Calculated properties

We ran r²SCAN+D3(BJ) on Ga2TeS4 [C2/m] and found that its volume is 23.3 Å^3/atom.

When Na2CrO4 [I-42m] is calculated with GGA-PBEsol, the volume is 17.6 Å^3/atom. When Na2CrO4 (Cmcm) is measured, the volume is 13.84 Å³/atom (diffraction).

We ran HSE06 hybrid DFT on Pb10Mg2Te5Se6S [I4mm] and found that its volume is 30.3 Å^3/atom.

When TaMo3CN [Imm2] is calculated with r2SCAN meta-GGA, the volume is 12.5 Å^3/atom.

We ran PET-OMat-S (machine-learned potential) on Mg3BN3 [P4/mmm] and found that its volume is 10.9 Å^3/atom. Experiment gives Mg3BN3 (P63/mmc) a volume of 12.46 Å³/atom (diffraction).

When In2PAs [Pmn21] is calculated with HSE06 hybrid DFT, the volume is 27.0 Å^3/atom.

When Ba2MnO4 [I4/mmm] is calculated with PET-OMat-S (machine-learned potential) (remark: not the ground state), the volume is 15.5 Å^3/atom.

When TaVSi2As2 [P4mm] is calculated with GAM, the volume is 14.4 Å^3/atom.

We ran r²SCAN+rVV10 on BaMnPtO6 [P312] and found that its volume is 14.2 Å^3/atom.

We ran r2SCAN meta-GGA on Ca2Sc2AlSe6 [C2/m] and found that its volume is 24.1 Å^3/atom.

We ran DFT-LDA on Si4CSn2Ge [Cm] and found that its volume is 19.9 Å^3/atom.

When Zr6FeSn2 [P-62m] is calculated with HSE06 hybrid DFT, the volume is 21.3 Å^3/atom.

We ran GGA-PBEsol on Sc5SnTe5 [C2/m] and found that its volume is 26.2 Å^3/atom.

We ran HSE06 hybrid DFT on Sc4SbTe4 [C2/m] and found that its volume is 27.7 Å^3/atom.

When Mg2TiAu3 [P4/mmm] is calculated with r2SCAN meta-GGA, the volume is 17.3 Å^3/atom.

We ran GGA-PBEsol on YZrCo2 [P4/mmm] and found that its volume is 16.7 Å^3/atom.

When Cs4RbCuSb2 [R-3m] is calculated with PET-OMAD-S (machine-learned potential), the volume is 41.8 Å^3/atom.

We ran r2SCAN meta-GGA on GaCuO2 [Cmcm] and found that its volume is 11.0 Å^3/atom. Measurements on GaCuO2 (R-3m) find a volume of 11.32 Å³/atom (diffraction).

We ran r2SCAN meta-GGA on MgZnO2 [Pmc21] and found that its volume is 11.8 Å^3/atom.

When AgHg2GaSe3S [Cm] is calculated with r2SCAN meta-GGA, the volume is 26.3 Å^3/atom.

When VCo3 [R-3m] is calculated with GGA-PBEsol, the volume is 10.4 Å^3/atom. As measured, VCo3 (P6/mmm) has a volume of 11.21 Å³/atom (diffraction).

When AgRa2ReS4O2 [I4/mmm] is calculated with r2SCAN meta-GGA, the volume is 22.3 Å^3/atom.

When Na2BaSrB2O6 [Cm] is calculated with WC, the volume is 12.8 Å^3/atom.

We ran MACE-MPA-0 (machine-learned potential) on Mn2FeCo [I4/mmm] and found that its volume is 10.9 Å^3/atom.